When Ta3Nb3C2B4 (#164) is calculated with r2SCAN, the lattice parameter a is 3.219 Å and the cell parameter along the c axis is 15.80 Å.
When a neutral O vacancy (site 3 of 4) in HfSn2GeO8 (Cmm2) (24-atom cell) is calculated with LDA, the calculated largest gap near E_F is 1.859 eV and the calculated electronic gap between occupied and empty levels is 1.859 eV.
When the (010) surface of CaMgF4 (Cmmm) (3.6 Å film) is calculated with LAK, the electron affinity (EA) is 2.8 eV.
When a neutral Si-on-C antisite (Si_C) (site 4 of 5) in ordered Sn0.2Si0.8C (#156) (supercell of 40 atoms) is calculated with HSE06, the calculated largest gap near E_F is 1.128 eV and the calculated electronic gap between occupied and empty levels is 1.128 eV.
When a neutral missing Cl atom (V_Cl) in hexagonal perovskite caesium magnesium chloride (supercell of 30 atoms) is calculated with PBE, the calculated largest gap near E_F is 3.548 eV and the calculated electronic gap between occupied and empty levels is 0.750 eV. In the lab, undoped CsMgCl3 (P63/mmc) shows a band gap of 8.5 eV.
When MgZnGe2O6 (R3) is calculated with PBEsol, the average volume per atom is 10 Å3/atom.
When PtNi2 (001) (#71) (t_film = 15.5 Å) is calculated with r2SCAN (remark: doubtful: it includes the strain energy of another functional's geometry), the E_surf is 2.2 J/m2.
When a neutral Ge vacancy (site 1 of 5) in Ge5Si7 (P3m1) (36-atom cell, Ge-rich) is calculated with PBEsol, the formation enthalpy is 3.2 eV.
We ran PBEsol on RhPt (#166) and found that its lattice parameter a is 2.729 Å and its cell parameter along the c axis is 13.28 Å.
We ran PBE on a S atom occupying a Se lattice site (S_Se) in ordered CdSe0.5Te0.5 (#160) (1/7 substitution) and found that its lattice parameter a is 4.521 Å, its cell parameter along the c axis is 22.14 Å, its ⟨d_NN⟩ (dopant site, 4-fold coordination) is 2.625 Å and its relative change in volume per atom is -0.923 %.
We ran SevenNet-l3i5 (machine-learned potential) on L12 PtNi3 (Pm-3m) and found that its average volume per atom is 12 Å3/atom.
We ran PBE on ordered Ga0.5Al1.5O3 (#148) and found that its average volume per atom is 9 Å3/atom.